Computed values

compound, symmetry, system, theory, remark, volume [Å³ per atom], expt.
Ag2CaS2Se2Si, C2, -, r²SCAN+D3(BJ), -, 22, -
Ca2GeSe4Sn, P2/m, -, HSE06, -, 26, -
GaPdPtTi, F-43m, -, HSE06, -, 15, -
CN2Ti6Zr3, C2/m, +0.8% isotropic strain within the (001) plane, r2SCAN, -, 16, -
MgZnHgO3, P2/m, +2% uniaxial strain along [001], WC, -, 12, -
TaMoCoPt, Pmmm, -, HSE06, -, 14, -
Al3NP2, Imm2, -, PBEsol, -, 16, -
Mg2N4SiSn, I-42m, at 20 gigapascals, r²SCAN-L, -, 11, -
ZrV2Ru3, P4/mmm, -, PBEsol, -, 14, -
As3B3BiGa, P3m1, -, MS1, -, 17, -
ordered AlP0.6Sb0.4, Imm2, -, PET-OMAD-S (machine-learned potential), -, 23, -
InGa2AlSb4, R3m, -, SCAN, -, 30, -
LaLuO3, Pmn21, -, r²SCAN+D3(BJ)-ATM, -, 14, -
MgPdSi2Sr, F222, -, HSE06, -, 20, -
O6PbSb2Sn, R3, -, B1WC, -, 18, -
Pd7Co, Fm-3m, -, EAM (force field), -, 14, -
ordered Rb0.8K0.2H, R-3m, -, r2SCAN, -, 26, -
ordered Ge0.25Si0.75, P2/m, -1% isotropic strain within the (010) plane, HSE06, -, 20, -
rock-salt InAs, Fm-3m, -, PBEsol, -, 23, InAs (F-43m): volume = 27.79 Å³/atom (diffraction)
AgAuSn8, C222, +1% biaxial strain in the (100) plane, BEEF-vdW, doubtful: it relaxed to a cell whose proportions differ from the given one's by over 8%, 28, -
ScSb2, I4/mcm, -, HSEsol, -, 24, -
eta-AuSn4, Ccce, under uniaxial strain of +1.6% in the [001] direction, PBEsol, -, 25, unstrained AuSn4 (Aea2): volume = 24.84 Å³/atom (diffraction)
D03 GaMn3, Fm-3m, -, HSE12s, not the ground state; doubtful, 18, -
PbGe2F6, C2/m, -, PET-MAD-S 1.6 (machine-learned potential), -, 17, -
Cu4InMg, F-43m, -, PBEsol, -, 14, -
ZrTiNi6, Cmmm, -, vdW-DF, -, 13, -
CaCoH6Na, F-43m, -, LDA, -, 9, -
Gd3HfO, P-4m2, -, MACE-MPA-0 (machine-learned potential), -, 23, -
Al2Ca2CdGa2Zn3, C2, -, r2SCAN, -, 20, -
NZnZr2, C2/m, -, r2SCAN, -, 16, -
I5In4Rb, I4/m, +1.5% isotropic strain within the (001) plane, r2SCAN, -, 45, -
ordered InP0.75Sb0.25, Amm2, -, PBEsol, -, 28, -